Computed values

Compound; Symmetry; Case; Theory; Remark; Result; experiment
MoCoGe2(100) slab; P21; film thickness 9.6 Å; PET-OMat-S (machine-learned potential); -; specific surface energy 1.75 J/m2; -
W2Se3Te; Pmc21; sheet, 1 layer; DFT (LDA); doubtful: it includes the strain energy of another functional's geometry; ΔEf -0.40 eV per atom; -
Sb4S3Te3; C2/m; -; DFT (LDA); -; "lattice parameter along the a axis 19.05 Å; cell length b 4.062 Å; c lattice constant 7.025 Å; density 5.936 g/cm³; nearest-neighbor distance averaged over all atoms 2.780 Å; conventional unit cell angle β 96.16 deg"; -
AlLiF4; -; (110)-oriented film, ≈9 Å thick, F → Cl substitution at the outermost F sites; HSE06@PBE; -; conduction band minimum below the vacuum level 2.46 eV; -
Al4Ba; I4/mmm; substitutional Rb impurity at the Ba site, 1 out of 5; DFT (PBEsol); -; density of states N(E) averaged over approximately EF ± 0.4 eV 0.280 states/eV per atom; -
InAl2Sc4YN8; Pm; -; DFT (PBEsol); -; electron effective mass m* 0.33 m0; -
Ga4Bi3Sb; I4mm; -; DFT (PBE); -; "lattice parameter along the a axis 6.564 Å; c lattice constant 10.10 Å"; -
NiPd3; Pm-3m; -; MEAM (force field); -; "S-wave velocity of the polycrystalline material 2.240 km/s; Debye temperature ΘD from the average sound velocity 311.9 K"; -
α-ZrSi; -; substitutional Nb impurity at the Zr site, doped with 25% niobium and biaxially strained by -0.75% in the (010) plane; DFT (PBE); -; "lattice parameter along the a axis 6.965 Å; cell length b 3.753 Å; c lattice constant 5.282 Å; doped-site bond distance d_avg, averaged over the 7 nearest neighbours 2.741 Å; change in average atomic volume -1.808 %"; -
Ag3Ca3P2As; P3; neutral Ag interstitial, supercell size: 27 atoms, reference: pure elements; rev-vdW-DF2; -; formation enthalpy 3.56 eV; -
Ga2In4SeS5; -; freestanding sheet; DFT (PBE); doubtful; ionization potential (IP) 6.11 eV; -
MoTaS3Se; P3m1; -; PBE+D3(BJ); doubtful; density of states N(E) averaged over approximately EF ± 0.4 eV 0.351 states/eV per atom; -
PdPtS4; P2/m; freestanding sheet, number of layers: 1; PBE+D3(BJ); -; conduction band minimum below the vacuum level 5.13 eV; -
Si3GeSn2; I-4m2; (100) surface, 6.2 Å film, hydrogen-capped; PBE0@PBE; -; computed minimum direct band gap 2.337 eV; -
cubic HgTe; F-43m; -; PBE+D3(BJ); doubtful; "isotropic shear modulus μ (Hill approximation) 5.10 GPa; VRH Young's modulus 14.79 GPa; single-crystal elastic constant C11 50.54 GPa; single-crystal elastic constant C44 11.70 GPa; S-wave velocity of the polycrystalline material 0.797 km/s; Debye temperature ΘD from the average sound velocity 83.53 K"; shear modulus = 14.6 GPa (290 K, Hill average from single-crystal stiffnesses), Young's modulus = 39.4 GPa (290 K, Hill average from single-crystal stiffnesses), C11 = 54.8 GPa (zincblende, 290 K), C44 = 21.1 GPa (single crystal), Debye temperature = 141.5 K
In2Al3Ga3N2As6; C2; -; DFT (r2SCAN); doubtful: it includes the strain energy of another functional's geometry; excess enthalpy over a mechanical mixture of Pmm2 InGa3NAs3 and Pmm2 InAl3NAs3 1.885 meV atom⁻¹; -
GeC; P-6m2; -; GFN1-xTB (tight binding); -; cell volume per atom 12.9 Å3/atom; -
SnGe; P3m1; -; DFT (LDA); -; density of states N(E) averaged over approximately EF ± 0.4 eV 0.118 states/eV per atom; -
In4HgMgS8; F-43m; -; DFT (r2SCAN); -; cell volume per atom 23.0 Å3/atom; -
TiHfO4; P2/c; -; DFT (PBE); -; low-frequency dielectric constant 25.7; TiHfO4 (alloy, Pbcn): static permittivity = 33 (293 K, dielectric measurement at 1 kHz)
Al3Ga2InN6; Cm; neutral N vacancy (next to 3 Al and 1 Ga), simulation box of 36 atoms; DFT (PBE); -; "mean radial shift ⟨Δr⟩ of the defect's first neighbours (negative if inward) 0.026 Å; largest displacement magnitude among host-lattice atoms 0.095 Å"; -
TiZrO4(001) slab; P2/c; film thickness 7.7 Å; DFT (PBE); -; conduction band minimum below the vacuum level 3.75 eV; -
Co3B; Pnma; -; DFT (r2SCAN); -; "density of states N(E) averaged over approximately EF ± 0.4 eV 0.805 states/eV per atom; degree of spin polarisation around EF -63.29 %; max. atomic spin moment ms 1.481 μ_B"; ordered moment = 1.116 μB (for Co, saturation magnetization)
Ga2Al3; C2/m; In substituting for Ga, 1 in 12; PBE+D4; doubtful; density of states N(E) averaged over approximately EF ± 0.4 eV 0.364 states/eV per atom; -
ScCuSi; P31m; Ta substituting for Sc, 1 in 9; DFT (PBE); doubtful: it includes the strain energy of another functional's geometry; substitution energy 1.27 eV; -
willemite-II Si3N4; I-43d; substitutional C impurity at the N site, 6.25% C doping; DFT (PBE); -; "total spin moment per cell 1 μ_B; max. atomic spin moment ms 0.222 μ_B"; -
PbGe; F-43m; (110) surface, 9.1 Å film; DFT (LDA); -; specific surface energy 0.77 J/m2; -
AlPO4; I-4; neutral P vacancy, referenced to the elemental phases, 48 atoms per supercell, biaxial ε∥ = -1.5% in (001); DFT (PBEsol); -; formation enthalpy 17.00 eV; -
TiHfGe2Si2; F222; substitutional Sn impurity at the Si site, 25% Sn doping; DFT (PBE); -; "lattice parameter along the a axis 5.151 Å; cell length b 8.817 Å; c lattice constant 9.015 Å; doped-site bond distance d_avg, averaged over the 10 nearest neighbours 2.928 Å; change in average atomic volume 5.564 %"; -
reidite (ZrSiO4); I41/a; -; PET-OMAD-S (machine-learned potential); -; cell volume per atom 9.8 Å3/atom; volume = 9.81 Å³/atom (diffraction)
MoWS2Te2; P3m1; neutral W on the S site (next to 3 Mo), supercell size: 24 atoms, reference: pure elements; SevenNet-l3i5 (machine-learned potential); doubtful: it includes the strain energy of another functional's geometry; formation enthalpy 5.03 eV; -
AlIn2As3(11-20) slab; P3m1; film thickness 4.3 Å; MACE-MPA-0 (machine-learned potential); -; specific surface energy 0.43 J/m2; -